* Hg3Cd8RuSe12 [P1], no spin: r2SCAN+rVV10 density 6.36 g/cm³, cohesive energy 2.63 eV/atom, states at Fermi level 0.031 per eV per atom
* V5Te8 [C2/m]: r2SCAN+rVV10 net magnetic moment 0.00 μB/atom
* KBePO4 [Pna21], (110) surface: DFT (r2SCAN) surface energy 0.63 J/m2
* Ca7HgIn16O32 [P-43m, No. 215], ISPIN = 1: r2SCANh computed band gap 3.12 eV
* Y11Ni4In9 [Cmmm, No. 65]: DFT (r2SCAN) volume 23.6 Å³/atom
* Sb4O5Br2 [P2_1/c, No. 14]: hybrid DFT (HSE06) computed least direct gap 3.65 eV
* UNi2Sn [Fm-3m]: DFT (r2SCAN) volume 17.1 Å³/atom; vs experimental value: volume = 17.05 Å³/atom (diffraction)
* ZnSnAsP [I2_12_12_1, No. 24], (001)-oriented surface: the study of adsorption in HSE06 (starting from r2SCAN's structures) adsorption energy of CO by HSE06 -0.20 eV
* rutile GeO2: r2SCAN+rVV10 volume 9.2 Å³/atom; vs experimental value: volume = 9.26 Å³/atom (diffraction)
* SrNb8O14 [Pbam, No. 55]: hybrid DFT (HSE06) volume 12.2 Å³/atom; vs experimental value: volume = 12.34 Å³/atom (diffraction)
* Li3Ni4SbO8 [C2/m, No. 12]: r2SCAN+rVV10, by a search for non-collinear orders net moment with spins free to turn 0.00 μB per formula unit
* LiRuSn4 [I4/mcm, No. 140]: r2SCAN+rVV10 density 7.90 g/cm³, energy above competing phases -29 meV/atom, cohesive energy 3.96 eV/atom, states at Fermi level 0.37 per eV per atom
* ZrRh [Pm-3m]: DFT (r2SCAN) net magnetic moment 0.00 μB/atom
* luzonite-type Ga0.75Al0.25As: hybrid DFT (HSE06) computed least direct gap 1.66 eV, computed band gap with spin-orbit coupling 1.55 eV; vs experimental value: Ga0.75Al0.25As (alloy, F-43m): band gap = 1.81 eV (film, 300 K, direct, reflectivity)
* Mo2N [P6_3/mmc, No. 194], (10-13)-oriented surface: DFT (r2SCAN) surface energy 2.87 J/m2
* kyanite (Al2SiO5) [P-1, No. 2], Mg interstitial defect (Mg_i): the study of a defect (r2SCAN, against HSE06's band edges) defect's formation energy in mid-gap, under the growth that favours it 2.32 eV, interstitial's formation energy in mid-gap, from its element 0.63 eV
* petedunnite (CaZnSi2O6) [C2/c, No. 15]: DFT (r2SCAN) volume 11.1 Å³/atom; vs experimental value: volume = 11.10 Å³/atom (298 K, diffraction)
* CaLa4Si3O13 [P63]: DFT (r2SCAN) density 5.12 g/cm³, energy above competing phases -41 meV/atom, cohesive energy 6.84 eV/atom
* PbMg7Zn24O32 [P1, No. 1]: r2SCANh computed band gap with spin-orbit coupling 2.10 eV, density 5.34 g/cm³, energy above competing phases 45 meV/atom
* Ta5GaB2 [I4/mcm, No. 140]: DFT (r2SCAN) bulk modulus 236 GPa
* InOBr [Pmmn, No. 59]: r2SCAN+rVV10 depth of the self-trapped hole's level 1.42 eV, hole self-trapping energy 0.402 eV
* YSbSe3 [R3m, No. 160]: r2SCAN+rVV10 volume 27.7 Å³/atom
* La8RuIr24Al15 [Cmm2, No. 35]: DFT (r2SCAN) (remark: the magnetic order is undecided) net magnetic moment 0.01 μB/atom
* Fe7Ga3 [C2/m, No. 12]: DFT (r2SCAN) formation energy -0.10 eV/atom
* Sr4Pd5Zn3 [P-6m2, No. 187], H interstitial defect (H_i): DFT (r2SCAN) binding energy of one added H atom 0.12 eV, volume that one added H atom takes up 2.7 Å³, change of the cell's net moment with one H atom added 0.00 μB
* rhombohedral Bi2Se3 [R-3m], neutral Se vacancy, Se-rich: r2SCAN+rVV10 formation energy 1.91 eV
* HfMoGe [Pnma, No. 62], (210)-oriented surface: DFT-PBEsol work function 4.44 eV
* Cd4ZnSe5 [R3m], (11-20) surface: r2SCAN+rVV10 ionization energy 5.96 eV
* Co3CuGa4 [Pmmm, No. 47], (001)-oriented surface: DFT (r2SCAN) adsorption energy of O by r2SCAN -0.05 eV
* Li6Ni9(PO4)8 [P-1, No. 2]: r2SCAN+U (remark: the magnetic order is undecided) largest atomic moment 1.73 μB, magnetisation 0.04 T, lead of parallel spins over the best other order -7 meV per magnetic atom
* NbFeB3 [Cmcm], (131) surface: DFT (r2SCAN) (remark: on (131), O next to Nb, H to B and Fe) energy of H2O's fragments side by side in r2SCAN -0.87 eV
* Ta2MoTc [Fm-3m, No. 225]: DFT (r2SCAN) formation energy -0.39 eV/atom